{"formula": "Ca2NbO6Sc", "sg": "#25", "xc": "rSCAN", "formation energy [eV per atom]": -3.33}
{"formula": "Si2TaZr", "sg": "#166", "case": "-2% equibiaxial strain in (0001)", "xc": "MACE-MPA-0 (machine-learned potential)", "lowest optical phonon at the zone centre (negative if imaginary) [cm⁻¹]": 134.7}
{"formula": "Li2Br3", "sg": "R-3c", "xc": "PBE+D4", "density of states within about 0.2 eV of the Fermi level [states/eV per atom]": 1.035}
{"formula": "MgPbO3", "sg": "Pm-3m", "xc": "DFT (PBEsol)", "calculated band gap [eV]": 0.00}
{"formula": "NZr", "sg": "#194", "case": "-0.5% strain applied along the [0001] axis", "xc": "DFT (r2SCAN)", "density of states within about 0.2 eV of the Fermi level [states/eV per atom]": 0.259, "energy relative to the unstrained cell [meV/atom]": 0.524, "uniaxial stress, positive in tension [GPa]": -2.589}
{"formula": "cubic HfO3Sr", "sg": "#221", "case": "4.5 GPa", "experimental value": "HfO3Sr (orthorhombic perovskite, Pnma) at ambient pressure: Debye temperature 490 K (ceramic, from elastic constants, 91% dense, ultrasonic pulse-echo)", "xc": "DFT (r2SCAN)", "elastic Debye temperature [K]": 531.6}
{"formula": "Al2HfO6Zn", "sg": "#164", "xc": "PBE+D3(BJ)", "volume [Å³ per atom]": 11.3}
{"formula": "GeHfO8Si2", "sg": "#47", "case": "5 GPa", "xc": "DFT (r2SCAN)", "hole mass (harmonic mean over directions) [m_e]": 1.652}
{"formula": "Cd3Hg3Se2Te4", "sg": "P3m1", "xc": "PBEsol+D3(BJ)", "remark": "doubtful: it includes the strain energy of another functional's geometry", "formation energy [eV per atom]": -0.17}
{"formula": "Be3MgO4", "sg": "#121", "xc": "MACE-MPA-0 (machine-learned potential)", "remark": "without LO-TO splitting", "highest zone-center phonon frequency [cm⁻¹]": 762}
{"formula": "In2S2Se", "sg": "#164", "xc": "PBE+D3(BJ)", "remark": "without LO-TO splitting", "highest zone-center phonon frequency [cm⁻¹]": 291}
{"formula": "Al5In", "sg": "#10", "xc": "DFT (PBE)", "lattice constant a [Å]": 5.133, "lattice constant b [Å]": 2.979, "lattice constant c [Å]": 7.203, "density [g/cm³]": 3.764, "mean distance to the nearest neighbour [Å]": 2.861, "β of the conventional cell [°]": 90.69}
{"formula": "zinc-blende AlN", "case": "+1% equibiaxial strain in (111)", "experimental value": "unstrained AlN (P63mc): density 3.2 g/cm³ (theoretical density); unstrained AlN (zincblende, F-43m): a = 4.38 Å (298 K)", "xc": "DFT (PBEsol)", "lattice constant a [Å]": 4.401, "density [g/cm³]": 3.193, "mean distance to the nearest neighbour [Å]": 1.898, "shortest distance from N to its first shell of neighbours [Å]": 1.898, "longest distance from N to its first shell of neighbours [Å]": 1.909, "strain normal to the (111) plane [%]": -0.365}
{"formula": "Se", "sg": "Pm-3m", "experimental value": "Se (phase not stated): bulk modulus 9.1 GPa (measurement temperature between 1 and 300 K)", "xc": "rev-vdW-DF2", "bulk modulus [GPa]": 74}
{"formula": "CN4Ta4V", "sg": "#8", "case": "-3% strain applied along the [001] axis", "xc": "PET-MAD-S 1.6 (machine-learned potential)", "energy relative to the unstrained cell [meV/atom]": 14.80, "uniaxial stress, positive in tension [GPa]": -15.63}
{"formula": "STe3W2", "sg": "#164", "xc": "DFT (LDA)", "remark": "doubtful: it includes the strain energy of another functional's geometry", "formation energy [eV per atom]": -0.22}
{"formula": "BiNaO6Sn2", "sg": "#123", "xc": "hybrid DFT (HSE06)", "calculated smallest direct gap [eV]": 4.390}
{"formula": "AlAs2Ga", "sg": "#156", "xc": "PET-OMAD-S (machine-learned potential)", "shear modulus (Hill average) [GPa]": 35.61, "Young's modulus (Hill average) [GPa]": 90.91, "elastic constant C11 [GPa]": 119.6, "elastic constant C12 [GPa]": 50.61, "elastic constant C13 [GPa]": 31.90, "elastic constant C33 [GPa]": 142.4}
{"formula": "zinc-blende CSi", "case": "+2.4% strain applied along the [001] axis", "experimental value": "unstrained CSi (3C, F-43m): hole mass 0.45 m_e", "xc": "DFT (LDA)", "hole mass (harmonic mean over directions) [m_e]": 0.503}
{"formula": "LaSn3", "sg": "#221", "case": "at the lattice parameters of LaPb3", "experimental value": "unstrained LaSn3 (Pm-3m): Debye temperature 205 K (calorimetric, experimental value quoted from Bucher et al.)", "xc": "DFT (PBE)", "Poisson's ratio (Hill average)": 0.280, "longitudinal speed of sound in a polycrystal [km/s]": 2.947, "transverse speed of sound in a polycrystal [km/s]": 1.630, "elastic Debye temperature [K]": 172.4}
{"formula": "BiSb", "sg": "P63mc", "xc": "DFT (PBE)", "remark": "doubtful", "density of states within about 0.2 eV of the Fermi level [states/eV per atom]": 0.293}
{"formula": "InGaAlN3", "sg": "P3m1", "case": "+2.4% uniaxial strain along [11-20]", "xc": "DFT (PBEsol)", "volume [Å³ per atom]": 12.5}
{"formula": "ilmenite-type ZnGeO3", "sg": "R-3", "case": "-0.5% biaxial strain in the (10-10) plane", "xc": "rigid-ion Morse (force field)", "energy relative to the unstrained cell [meV/atom]": 0.553, "mean in-plane stress, positive in tension [GPa]": -1.826}
{"formula": "B7InP8", "sg": "#25", "case": "3 GPa", "xc": "DFT (LDA)", "calculated band gap [eV]": 0.00}